First-principles data

[BEEF-vdW] tetragonal Rh3Ru5 [I-4m2]: volume = 14.0 Å^3/atom
[r2SCAN+rVV10] monoclinic SnPb7Se4Te4 [Pm]: volume = 31.3 Å^3/atom
[optPBE-vdW] monoclinic NBT (NaBiTi2O6) [C2/c]: volume = 15.9 Å^3/atom
[r²SCAN] monoclinic Ni3PdPt4Sn4 [Cm]: volume = 16.5 Å^3/atom
[HSE06] scheelite-type barium tungsten oxide, biaxial ε∥ = -1%, (100) plane: volume = 16.8 Å^3/atom
[r²SCAN] β-PbO2 [P42/mnm]: volume = 14.2 Å^3/atom [experiment: volume = 13.88 Å³/atom (diffraction)]
[r²SCAN] tetragonal CsRb2RhO4 [I-4m2], uniaxial strain ε = -1% along [001]: volume = 20.6 Å^3/atom
[PBEsol] W2Co3Ag3 [Amm2], at 7.5 GPa: volume = 13.5 Å^3/atom
[rev-vdW-DF2] monoclinic PtZrSe3Te [Pm], uniaxial strain ε = +1.5% along [001]: volume = 24.0 Å^3/atom
[PBEsol] tetragonal La3Mg4Tb [P4/mmm]: volume = 29.0 Å^3/atom
[PBEsol] orthorhombic Sc3Ni [Cmcm], biaxial ε∥ = -3%, (001) plane: volume = 19.3 Å^3/atom
[SevenNet-l3i5 (machine-learned potential)] monoclinic Pb3Cd2S5 [C2/m]: volume = 24.6 Å^3/atom
[MACE-MPA-0 (machine-learned potential)] tetragonal Ti2Co3Al [P4/mmm]: volume = 12.7 Å^3/atom
[optB88-vdW] fct CoPt, uniaxial strain ε = +0.5% along [001]: volume = 13.5 Å^3/atom [experiment: unstrained CoPt (P4/mmm): volume = 13.34 Å³/atom (diffraction)]
[mBEEF] monoclinic Ca2RuPtO6 [C2/m]: volume = 11.5 Å^3/atom
[LDA] trigonal NaBaVF6 [P312], biaxial ε∥ = -0.5%, (0001) plane: volume = 15.1 Å^3/atom
[PBEsol] Mo2Ir3Ni3 [P-6m2]: volume = 13.1 Å^3/atom
[WC] tetragonal Mn2Cu2N [P4/mmm]: volume = 11.3 Å^3/atom
[PET-OMat-S (machine-learned potential)] YPt2Ge2 [I4/mmm]: volume = 18.9 Å^3/atom
[PET-OMat-S (machine-learned potential)] orthorhombic LaYAl2O6 [Imm2], uniaxial strain ε = -0.8% along [100]: volume = 10.8 Å^3/atom
[r2SCAN+SOC] tetragonal LaRhIn4Si2 [P4/mmm]: volume = 22.2 Å^3/atom
[MACE-MPA-0 (machine-learned potential)] hexagonal ZrFeGa [P-62m]: volume = 15.8 Å^3/atom
[PBEsol] hexagonal VSn [P6/mmm], biaxial ε∥ = -2%, (10-10) plane: volume = 18.8 Å^3/atom
[PBEsol] monoclinic magnesium antimonate (MgSb2O6) [C2/m]: volume = 12.4 Å^3/atom [experiment: MgSb2O6 (P42/mnm): volume = 10.97 Å³/atom (diffraction)]